Simulation summary

Formula; Symmetry; Case; Functional; Remark; Result; experiment
intermetallic Nd3FeSn; Pm-3m, No. 221; -; PBEsol+DMFT; 4f levels left out; calculated energy band gap 0.00 eV; -
GeSSnTe; Pm, No. 6; -3% uniaxial strain parallel to [010]; rev-vdW-DF2; -; volume per atom 26.3 A^3/atom; -
Cd2Se3TeZn2; C2, No. 5; ε_biax = +0.5% in the (001) plane; DFT (PBEsol); -; volume per atom 26.6 A^3/atom; -
MgHgS2; Cm; -2% biaxial strain in the (001) plane; DFT (r2SCAN); -; calculated energy band gap 1.49 eV; -
Zn3Ga2Se6 (zinc gallium selenide); R3, No. 146; ε_biax = -2% in the (10-10) plane; PET-MAD-S 1.6 (machine-learned potential); -; volume per atom 23.3 A^3/atom; -
chalcopyrite AgAlSe2; I-42d; -0.5% biaxial strain in the (001) plane; DFT (PBEsol); -; volume per atom 24.0 A^3/atom; unstrained AgAlSe2 (I-42d): volume = 23.83 Å³/atom (diffraction)
Sr2In2Bi; Cmmm; -; mBEEF; doubtful: it includes the strain energy of another functional's geometry; heat of formation -0.62 eV atom⁻¹; -
In4NPSb2; R3m, No. 160; ε_biax = +3% in the (0001) plane; DFT (r2SCAN); -; "a-axis lattice constant 4.363 Å; cell length c 41.67 Å; calculated density 5.423 g/cc; average nearest-neighbour interatomic distance 2.527 Å; shortest N–neighbor distance in the first coordination shell 2.153 Å; distance from nitrogen to the furthest atom in its first coordination sphere 2.153 Å"; -
Al5N3PBi; R3m; -; DFT (r2SCAN); -; "calculated density 4.448 g/cc; average nearest-neighbour interatomic distance 2.077 Å; a-axis lattice constant 3.195 Å; cell length c 52.82 Å; average nearest-neighbor distance at the 4-coordinate Bi site 3.096 Å"; -
intermetallic Rh3IrAl4; P4/mmm, No. 123; -; TM; -; DOS within ~0.2 eV of E_F 0.277 states/eV per atom; -
intermetallic PtNiCu2Al6; P3m1, No. 156; ε_biax = +1% in the (0001) plane; DFT (r2SCAN); -; volume per atom 14.9 A^3/atom; -
S3Se5Sn4; Pm, No. 6; -; DD-RSH-CAM+SOC; -; calculated minimum direct band gap 1.496 eV; -